| Crystal | Symmetry | System | Theory | Calculated Eg [eV] | observed |
|---|---|---|---|---|---|
| monoclinic Na2In2GeS6 | #9 | cell and ions relaxed in r2SCAN+rVV10 | HSE06 with spin-orbit coupling | 3.38 | band gap 3.17 eV (powder, 298 K, UV-vis diffuse reflectance) |
| triclinic potassium gold tin sulfide (K2Au2SnS4) | #2 | - | SCAN | 2.01 | band gap 2.75 eV (triclinic) |
| wittichenite (BiCu3S3) | - | - | HSE06 | 1.76 | band gap 1.2 eV (indirect, approximate, optical absorption) |
| orthorhombic Cs2Ba3(P2O7)2 | #19 | using the r²SCAN-relaxed structure | HISS | 7.50 | - |